Simulation summary

Ra2BiO3I [P21] by DFT-HSE06 → computed VBM–CBM gap 4.58 eV
NiCr2S4 [I41md, #109] by DFT-r2SCAN → ρ 4.04 g/cm³, signed distance to the hull of all other phases (positive above) -22 meV/atom, cohesion energy 4.25 eV atom⁻¹
UO3 [I4/mcm] by DFT-r2SCAN → formation energy from the elements -3.24 eV atom⁻¹; vs experimental value: UO3 (δ, Pm-3m): formation enthalpy = -1214.2 kJ/mol, or -3.1461 eV/atom (298 K)
CaCN2 [P3121] by DFT-r2SCAN → volume per atom 14.2 Å3/atom; vs experimental value: CaCN2 (R-3m): volume = 14.54 Å³/atom (diffraction)